formula & space group & measured & method & atomic volume [A^3/atom] \\
\hline
orthorhombic Hf$_{4}$Zr$_{2}$VSb$_{2}$ & Amm2 & - & MACE-MPA-0 (machine-learned potential) & 21.3 \\
monoclinic Mg$_{2}$Ga$_{2}$AlVS$_{6}$Se$_{2}$ & Cm & - & PBEsol & 22.7 \\
monoclinic Pb$_{4}$SnS$_{5}$ & C2/m & - & SevenNet-l3i5 (machine-learned potential) & 26.7 \\
tetragonal TaMo$_{6}$ & I4/mmm & - & SevenNet-0 (machine-learned potential) & 16.3 \\
orthorhombic GaAl$_{2}$P$_{3}$ & Cmc2$_{1}$ & - & SevenNet-l3i5 (machine-learned potential) & 20.8 \\
triclinic PdFeCu$_{3}$Ni$_{2}$ & P1 & - & EAM (force field) & 12.1 \\
orthorhombic TiW$_{3}$ & Immm & - & r²SCAN+SOC & 15.8 \\
orthorhombic Hf$_{3}$TiIn & Cmcm & - & r2SCAN & 21.0 \\
trigonal CsLiTeCl$_{6}$ & P312 & - & PBEsol & 32.1 \\
rhombohedral NbSn$_{2}$S$_{6}$ & R$\bar{3}$ & - & rVV10 & 23.1 \\
orthorhombic HfNb$_{2}$WSi$_{2}$ & Fmm2 & - & r²SCAN+D3(BJ)-ATM & 16.1 \\
orthorhombic ordered In$_{0.25}$Al$_{0.75}$P & Pmm2 & - & GFN1-xTB (tight binding) & 22.7 \\
LTO La$_{2}$NiO$_{4}$ & - & volume = 13.46 Å³/atom (diffraction) & PBEsol & 12.9 \\
Cs4KRb3Cd8Sb4As4 & P1 & - & r2SCAN & 33.4 \\
monoclinic Ca$_{4}$IrZn & C2/c & - & LDA & 25.9 \\
VMo & Pm-3m & - & PET-OMat-S (machine-learned potential) & 14.5 \\